Calculations on MgIn2GeN4 in I-42m with DFT-PBEsol (remark: without LO-TO splitting) yield an ω_max(Γ) of 677 cm^-1.

Calculations on CdCN2 in R-3m with DFT-r2SCAN (remark: doubtful: differences from other cells or methods may come from unequal k-meshes, smearings or other settings; without LO-TO splitting) yield an ω_max(Γ) of 2074 cm^-1.

Calculations on trigonal BaSi2 with DFT-PBEsol (remark: without LO-TO splitting) yield an ω_max(Γ) of 415 cm^-1. In the lab, BaSi2 (orthorhombic, Pnma) shows a highest zone-centre phonon of 486 cm⁻¹ (film, Raman microscopy).

Calculations on CaS2 in I4/mcm with DFT-r2SCAN (remark: without LO-TO splitting) yield an ω_max(Γ) of 492 cm^-1.

Calculations on ordered Hf0.5Ti2.5MoGa2 in C2/m with DFT-r2SCAN (remark: without LO-TO splitting) yield an ω_max(Γ) of 306 cm^-1.

With DFT-PBEsol, we obtain for NaAgSe in Cmme (remark: without LO-TO splitting) an ω_max(Γ) of 246 cm^-1.

With AM05, we obtain for ordered Cd0.4Zn0.6Te in I-4m2 (remark: without LO-TO splitting) an ω_max(Γ) of 196 cm^-1.

Calculations on TiNbMo4 in P-3m1 with HISS (remark: without LO-TO splitting) yield an ω_max(Γ) of 324 cm^-1.

With DFT-r2SCAN, we obtain for Al3GaS4Se2 in Cm (remark: without LO-TO splitting) an ω_max(Γ) of 491 cm^-1.

Calculations on In7P2As3Sb2 in R3m (-2.25% strain along [1-100], no Poisson relaxation) with DFT-PBEsol (remark: without LO-TO splitting) yield an ω_max(Γ) of 311 cm^-1.

Calculations on Lu2Zr2Ag in I4/mmm with DFT-PBEsol (remark: without LO-TO splitting) yield an ω_max(Γ) of 169 cm^-1.

Calculations on MgYCuGa in F-43m with BEEF-vdW (remark: without LO-TO splitting) yield an ω_max(Γ) of 217 cm^-1.

With SevenNet-0 (machine-learned potential), we obtain for LaAgO in P4/nmm (remark: without LO-TO splitting) an ω_max(Γ) of 398 cm^-1.

With DFT-HSE06, we obtain for Pb3Sn2SeTe4 in R-3m (+1.6% equibiaxial strain in (11-20)) (remark: without LO-TO splitting) an ω_max(Γ) of 135 cm^-1.

With PET-OMat-S (machine-learned potential), we obtain for CeCoGe3 in I4mm (-0.5% uniaxial strain along [100]) (remark: without LO-TO splitting) an ω_max(Γ) of 297 cm^-1.

With DFT-HSE06, we obtain for HfTaAl2 in Cmmm (on the lattice of TiTaAl2) (remark: without LO-TO splitting) an ω_max(Γ) of 361 cm^-1.